Compound; Symmetry; Case; Method; Remark; Calculated energy gap [eV]; experiment
zirconium oxide (Zr₂O); P3̄m1; constrained to the Ti₂O lattice; WC; -; 0.00; -
C₇H₃IN₄; P2₁; at a pressure of 3 GPa; HSE06+D3(BJ); -; 3.11; -
Ag₂Au₄HgInMg₄; P2/m; -; AM05; -; 0.00; -
intermetallic MgLaNi₂Bi₂; P3̄m1; -; mBEEF; -; 0.00; -
cesium lutetium indium iodide (Cs₂LuInI₆); I4/mmm; -; HSE06 hybrid DFT; -; 3.17; -
As₂In₅N₂Sb; R3m; uniaxial strain ε = -2% along [0001]; HSE06 hybrid DFT; -; 0.00; -
SrAg2SnS4; I222; -2.4% uniaxial strain along [010], other dimensions held; r2SCAN meta-GGA; -; 0.55; -
niobium molybdenum selenide (NbMoSe₄); Pmmn; -; r2SCAN meta-GGA; -; 0.00; -
BaLaO6I; P312; -; r2SCAN meta-GGA; -; 2.80; -
CuSTeY; R3̄m; -; HSE06 hybrid DFT; -; 1.62; -
Pd2AgCu3; I4/mmm; I4/mmm order with 56% unlike pairs; r2SCAN meta-GGA; -; 0.00; -
MnRhAs; P-62m; spins parallel; DFT-LDA; -; 0.00; -
NSi₃; Cmmm; at a pressure of 1.5 GPa; r2SCAN meta-GGA; -; 0.00; -
BIn₃N₈Y₄; P3m1; at a pressure of 10 GPa; PBE0; -; 2.04; -
cesium potassium thallium chloride (CsK₂TlCl₄); P2/m; +1% biaxial strain parallel to (010); WC; -; 4.04; -
intermetallic CeNiAlGa₃; Cmcm; -; HSE06 hybrid DFT; -; 0.00; -
lithium niobium oxide (Li₇NbO₆); R3; +1% biaxial strain parallel to (112̄0); HSE06@PBE; -; 5.78; -
intermetallic Hf₃Nb₃Pt₂; Pmm2; uniaxial strain ε = -4.5% along [010]; rev-vdW-DF2; -; 0.00; -
CSe₂ (carbon diselenide); P4₂/mnm; -; HSE06 hybrid DFT; -; 3.13; -
MoP₂ (molybdenum diphosphide); P6/mmm; -; N12-SX; -; 0.00; MoP2 (orthorhombic Cmc21): band gap = 0 eV (metallic, no gap)
calcium chromium nitride (Ca₂Cr₂N₃); C2/m; -; PBEsol+DMFT; -; 0.00; -
Cu2CdGeTe4; I-42m; +2.4% biaxial strain in the (001) plane; GGA-PBEsol; -; 0.00; -
C₂₈H₁₄Br₂N₄; P1̄; -; rev-vdW-DF2; doubtful: the gap is so narrow that the bands may be crossed or inverted; 0.10; -
tantalum molybdenum sulfide (TaMo₂S₄); C2/m; constrained to the VMo₂S₄ lattice; PBEsol+DMFT; -; 0.00; -
Ta2W4Mo; R-3m; -2.4% uniaxial strain along [0001]; SCAN+rVV10; -; 0.00; -
MgAu2SnSe4; I-4; -; HSE06 hybrid DFT; -; 0.34; -
calcium rhenium oxide (Ca₃Re₂O₇); I4/mmm; -; HSE06 hybrid DFT; -; 0.00; -
nickel copper nitride (Ni₇CuN₂); P4/mmm; constrained to the Mn₇CuN₂ lattice; GGA-PBEsol; -; 0.00; -
Ta5Mn4Co; P4/mmm; -; DFT-LDA; -; 0.00; -
RaSSrTe; R3m; -; r2SCAN meta-GGA; -; 2.12; -
As₂B₇P₆Sb; P3m1; -; HSEsol; -; 0.00; -
A15 CoV₃; -; uniaxial strain ε = +2% along [110]; HSE06 hybrid DFT; -; 0.00; -